Within rVV10, rutile-type CoF2 is found to have a spin moment of Co of 2.51 μB. In the lab, it shows an ordered moment of 2.57 μB (rutile, powder, for Co, neutron diffraction).
Within revPBE, CdI2-type CoBr2 (remark: it relaxed far from the starting structure) is found to have a spin moment of Co of 2.48 μB. Experiment gives it an ordered moment of 2.8 μB (for Co, neutron diffraction).
Within rVV10, MnP-type CoP is found to have a spin moment of Co of 0.00 μB.
Within r2SCAN+U, Na7Co2O6 (space group C2/c) is found to have a spin moment of Co of 2.71 μB and a spin moment of O of 0.33 μB.
Within HSEsol, cubic Co3O4 is found to have a spin moment of Co of 2.44 μB. Experimentally, it has an ordered moment of 3.26 μB (spinel, powder, for Co, 4.2 K, neutron diffraction).
Within optB86b-vdW, Co2FeSi (space group Fm-3m) is found to have a spin moment of Co of 1.34 μB and a spin moment of Fe of 2.75 μB. Experimentally, Co2FeSi (Fm-3m) has an ordered moment of 1.2 μB (L2_1 full Heusler, for Co, 300 K, XMCD at L2) and an ordered moment of 2.6 μB (L2_1 full Heusler, for Fe, 300 K, XMCD at L2).
Within vdW-DF-cx, full-Heusler Co2MnGe is found to have a spin moment of Co of 1.03 μB and a spin moment of Mn of 2.94 μB. In the lab, Co2MnGe (Fm-3m) shows an ordered moment of 0.75 μB (for Co, spin moment, neutron scattering) and an ordered moment of 3.25 μB (for Mn, XMCD).
Within vdW-DF3-opt2, Sr2Co2O5 (space group Ima2) is found to have a spin moment of Co of 2.43 μB and a spin moment of O of 0.35 μB. Measurements on it find an ordered moment of 3.12 μB (for Co, give or take 0.13, the larger of two, on the octahedral site, at 10 K, by neutron diffraction, on a powder).
Within MS2, Co2Al5 (space group #194) is found to have a spin moment of Co of 0.00 μB.
Co2B (space group I4/mcm) was studied in revPBE+D3, where its spin moment of Co equals 1.00 μB. When it is measured, the ordered moment is 0.8 μB (tetragonal CuAl2-type, for Co).
Within rVV10, Co2SiO4 (space group #62) is found to have a spin moment of Co of 2.44 μB. Experimentally, Co2SiO4 (Pnma) has an ordered moment of 3.86 μB (olivine, single crystal, for Co, 2.5 K, Co1 site (0,0,0), total moment, single-crystal neutron diffraction).
Heusler Co2TiAl (space group #225) was studied in HSE06+D3, where its spin moment of Co equals 1.46 μB. When it is measured, the ordered moment is 0.35 μB (for Co).